DFT results

r2SCAN+rVV10 gives AgCuInGaSe4 (I-4) a cell volume per atom of 24.4 Å³/atom.
r²SCAN predicts that cubic cuprous selenide (No. 225) has a net magnetic moment μ of 0.00 μ_B/atom.
r²SCAN predicts that Ti3NbGaGe7 (13-1) (No. 5) has a surface formation energy of 1.45 J/m².
r²SCAN gives a neutral Mn vacancy in MnCo3NiAl5 (R3m) a change in net spin moment caused by a single vacancy of -5.81 Bohr magnetons.
HSE06 with spin-orbit coupling where it matters, averaged at 300 K, over all directions gives ZnAl2As2Te (Pca21) a HSE06 mean hole effective mass mh* of 0.62 m₀.
r2SCAN+rVV10 predicts that MgGa2Te4 (No. 166) has a cell volume per atom of 30.5 Å³/atom.
r2SCAN+rVV10 gives KGaSe2 (No. 15) a compression modulus of 30 GPa.
r2SCANh predicts that CuAu-ordered silver indium diselenide has a formation energy per atom of -0.57 eV atom⁻¹. In the lab, AgInSe2 (I-42d) shows a formation enthalpy of -241.8 kJ/mol.
r2SCAN+rVV10 predicts that Zr2As (001) (No. 139) has a surface formation energy of 1.99 J/m².
HSE predicts that NbXeF7 (No. 2) has a calculated VBM–CBM gap of 5.03 eV.
r2SCAN+rVV10 gives La3InTe5 (No. 63) a formation energy per atom of -1.50 eV atom⁻¹.
PET-OMat corrected by r2SCAN+U, by classical dynamics predicts that BaFeO2 (No. 123) (element: O, temperature: 1200, vacancies: 2) has a log10 O self-diffusivity (or upper limit) in MD simulations with a DFT-corrected force field at T = 1200 K and 2% O-site vacancy concentration of -5.42 cm²/s, a log₁₀ of the 1200 K O ionic conductivity σ (O vacancy fraction 2%, may be an upper limit) of 0.17 log₁₀ of S/cm and an activation energy for O diffusion with 2% O vacancies from MD with a DFT-corrected potential of 0.66 eV.
r²SCAN predicts that Ca15Ge9O32 (No. 1) has a D_calc of 3.62 g/cm^3, a decomposition energy (negative if stable) of 29 meV atom⁻¹ and an energy of cohesion of 5.51 eV atom⁻¹.
r²SCAN predicts that BaIrAs2 (No. 63) has a cell volume per atom of 23.0 Å³/atom.
r2SCAN+rVV10 predicts that La3SnSb4S12 (P1) has a calculated direct gap Eg^dir of 0.53 eV.
r²SCAN predicts that Y3NbO7 (101) (No. 20) (remark: on (101), next to Nb and O) has a r²SCAN barrier height Eb for dissociative chemisorption of gaseous H2 of 0.86 eV, a r2SCAN activation energy for dissociation of adsorbed H2 of 0.98 eV and a r2SCAN saddle-point energy for H2 dissociation of 0.86 eV.
r²SCAN gives Mo4CrGe3 (I4/mcm) a net magnetic moment μ of 0.00 μ_B/atom.
r²SCAN gives In5Os(BO3)6 (No. 150) a compression modulus of 183 GPa.
r²SCAN gives Ba3La4O9 (01-15) (No. 146) a surface formation energy of 0.76 J/m².
r2SCAN+rVV10 predicts that the (010) surface of KNbSe2 (Cm) has a surface formation energy of 0.48 J/m².
r2SCAN+rVV10 gives BGSe (No. 31) a net magnetic moment μ of 0.00 μ_B/atom.
r²SCAN gives TaNiGa (No. 62) a shear modulus of elasticity of 95 GPa and a Young's modulus (Y) of 246 GPa.
HSE gives Ba7Cu8PdSi16O48 (No. 8) (remark: the magnetic order is undecided) a largest local moment of 0.74 Bohr magnetons, a magnetic polarization J of 0.00 T and a ferromagnetic stabilization energy relative to the lowest competing magnetic order of -3 meV per magnetic atom.
r²SCAN predicts that NaLa2NS2 (No. 164) has a formation energy per atom of -1.85 eV atom⁻¹.
HSEsol gives NaLaCdTeO6 (No. 7) a calculated direct gap Eg^dir of 4.46 eV, a calculated Eg (with SOC) of 4.23 eV, a D_calc of 6.43 g/cm^3 and a decomposition energy (negative if stable) of 14 meV atom⁻¹.
r2SCAN+rVV10 gives rubidium metaphosphate (No. 63) a cell volume per atom of 18.0 Å³/atom. Experimentally, RbPO3 (P21/c) has a volume of 16.50 Å³/atom (diffraction).
GGA-PBEsol predicts that Y3Ni2RhSb3 (100) (No. 44) (no spin) has a WF of 3.71 eV.
r2SCAN+U gives CuNiVO4 (No. 63) a cell volume per atom of 10.7 Å³/atom.
r²SCAN predicts that NaGeB3O7 (No. 33) has a compression modulus of 15 GPa.
the study of doping limits (r2SCAN+rVV10, against HSE06's band edges) predicts that calcium peroxide (No. 140) has a p-type pinning energy relative to the VBM of -1.27 eV and an EC − EF at the n-type doping limit of 3.64 eV.
HSE predicts that Cu2GaAlO4 (Pc) has a calculated VBM–CBM gap of 1.47 eV. When CuAl0.5Ga0.5O2 (alloy, R-3m) is measured, the band gap is 2.84 eV (optical absorption).
r²SCAN predicts that Ni5BeGe3 (10-12) (No. 193) (no spin) has a WF of 4.63 eV.